With HSE06+D3, we obtain for tetragonal spinel copper chromite a max. atomic moment of 2.41 μ_B, a magnetization of 0.00 T and an E(lowest non-FM order) − E(FM) of -16 meV per magnetic atom. When CuCr2O4 (I41/amd) is measured, the ordered moment is 2.61 μB (for Cr, the total of its ferrimagnetic and antiferromagnetic components, at 2 K, by neutron diffraction, on a powder) and the saturation moment per atom is 0.071 μB (tetragonally distorted normal spinel, approximate value).
With an optimally tuned hybrid (PBE-based), we obtain for Na4TiO4 (sodium orthotitanate) in P-1, no. 2 a calculated lowest direct band gap minus fundamental band gap from the optimally tuned hybrid of 0.06 eV, a tuned SR EXX fraction of 27.5 % and a Wannier function spread (tuning orbital) of 1.05 Å².
With r2SCAN, we obtain for FeMnZr in Amm2, no. 38 a magnetization M of 0.97 μB/atom.
Calculations on PtY2Si2 in C2/m, no. 12 with r2SCAN yield a crystallographic density D_x of 7.13 g/cm³, an energy above the lowest-energy combination of other phases of 15 meV/atom, a cohesive energy of 5.77 eV atom⁻¹ and a N(E_F) of 0.49 per eV per atom.